At the DFT-PBE level, Mg2Cu3O5 (Imm2) (remark: doubtful: it includes the strain energy of another functional's geometry) shows a ΔEf of -1.29 eV/atom. According to DFT-PBEsol, GaAlN2 (Ima2, No. 46) has a ΔEf of -1.06 eV/atom. At the DFT-PBE level, V17Au3Sn6 (P31m, No. 157) shows a unit-cell edge length a of 7.586 angstrom and a cell parameter along the c axis of 8.315 angstrom. At the DFT-r2SCAN level, CaHf2W2S6 (P4/mmm, No. 123) (under an applied pressure of 15 GPa) shows a theoretical energy gap of 0.00 eV. According to DFT-PBEsol, ZrPtSi2 (Pmn2_1, No. 31) (biaxial ε∥ = +1.5%, (001) plane) has an atomic volume of 15.7 Å³/atom. At the DFT-PBEsol level, Sr2ZrSnO6 (I4/m, No. 87) (remark: doubtful) shows a mh* (harmonic average over directions) of 2.286 m₀. According to r2SCAN+D4, CuBiSeCl2 (Cmcm, No. 63) has a theoretical Eg^dir of 0.872 eV. In the lab, CuBiSeCl2 (Pnma) shows a band gap of 1.33 eV (powder, 300 K, diffuse reflectance). According to DFT-HSE06, half-Heusler LuNiSb (F-43m) has a theoretical energy gap of 0.35 eV. At the CHGNet 0.3.0 (machine-learned potential) level, Ba2FeNbO6 (P4/mmm, No. 123) (biaxial ε∥ = +2.4%, (001) plane) shows an atomic volume of 14.4 Å³/atom. At the DFT-PBEsol level, HfC (R3m) (+2.4% biaxial strain in the (11-20) plane, other dimensions held) shows a total energy per atom referenced to zero strain of 18.06 meV/atom and an average in-plane stress (σxx + σyy)/2 (tensile > 0) of 7.535 GPa. According to DFT-PBE, HfAlC2 (R-3m, No. 166) (biaxial ε∥ = -1%, (0001) plane) has a theoretical energy gap of 0.00 eV. At the SevenNet-l3i5 (machine-learned potential) level, tetragonal BaTiO3 (uniaxial strain ∥ [100]: +1%) shows an atomic volume of 13.5 Å³/atom. Experimentally, unstrained BaTiO3 (P4mm) has a volume of 12.85 Å³/atom (diffraction). According to PET-OMat-S (machine-learned potential), Pt2Ni2GeSi3 (Pm) (-1.6% biaxial strain in the (001) plane) has a total energy per atom referenced to zero strain of 5.311 meV/atom and an average in-plane stress (σxx + σyy)/2 (tensile > 0) of -3.848 GPa. According to DFT-r2SCAN, In4PAs3 (Cm, No. 8) has a ΔEf of -0.39 eV/atom. According to rev-vdW-DF2, AlN (P-6m2, No. 187) has a bulk modulus of 104 GPa. In the lab, AlN (wurtzite, P63mc) shows a bulk modulus of 202 GPa. At the DFT-r2SCAN level, YScInN3 (P3m1, No. 156) shows a theoretical Eg^dir of 2.450 eV.